- ordered Cd<sub>0.25</sub>Hg<sub>0.75</sub>Te in No. 121, under 3 GPa pressure: Stillinger-Weber (force field) average volume per atom 31.7 Å³ per atom
- SrZnGeS4 in I-4: PET-OMat-S+D3(BJ) (machine-learned potential) average volume per atom 23.2 Å³ per atom
- α-W2C in P-3m1: LAK average volume per atom 12.8 Å³ per atom
- BiI<sub>2</sub>O<sub>2</sub>Y in No. 99: rVV10 average volume per atom 24.8 Å³ per atom
- CSbTi<sub>2</sub> in No. 194: GGA-PBEsol average volume per atom 14.5 Å³ per atom
- ordered Ta<sub>0.5</sub>Nb<sub>0.5</sub>WB in No. 6: r²SCAN average volume per atom 13.7 Å³ per atom
- Ba3Br2Cl4 in Amm2: optB88-vdW average volume per atom 32.0 Å³ per atom
- ordered Ni<sub>2</sub>Ge<sub>0.5</sub>Si<sub>0.5</sub> in No. 123: HSE06 average volume per atom 12.6 Å³ per atom
- cadmium(II) oxide in No. 225, (001)-plane biaxial strain: -0.8%: PET-OMAD-S (machine-learned potential) average volume per atom 12.9 Å³ per atom; vs expt.: unstrained CdO (Fm-3m): volume = 12.94 Å³/atom (diffraction)
- scandium magnesium oxide (Sc<sub>3</sub>MgO) in No. 221: GGA-PBEsol average volume per atom 17.5 Å³ per atom
- BaMgAg in P4/nmm: r2SCAN+rVV10+SOC average volume per atom 31.0 Å³ per atom
- strontium lanthanum niobium oxide (Sr<sub>2</sub>LaNbO<sub>6</sub>) in No. 12: r²SCAN average volume per atom 15.2 Å³ per atom
- barium ruthenium indium oxide (Ba<sub>2</sub>RuInO<sub>6</sub>) in No. 225: r²SCAN (remark: not the ground state) average volume per atom 13.9 Å³ per atom; vs expt.: Ba2RuInO6 (P-3m1): volume = 14.34 Å³/atom (diffraction)
- V-Ru compound V<sub>2</sub>Ru in No. 164: optB88-vdW average volume per atom 13.5 Å³ per atom
- AlBGa<sub>2</sub>P<sub>4</sub> in No. 156, (10-10)-plane biaxial strain: -1.5%: HSE06 average volume per atom 17.8 Å³ per atom
- Au-In-Sn compound Au<sub>4</sub>In<sub>7</sub>Sn in No. 215: GGA-PBEsol average volume per atom 23.4 Å³ per atom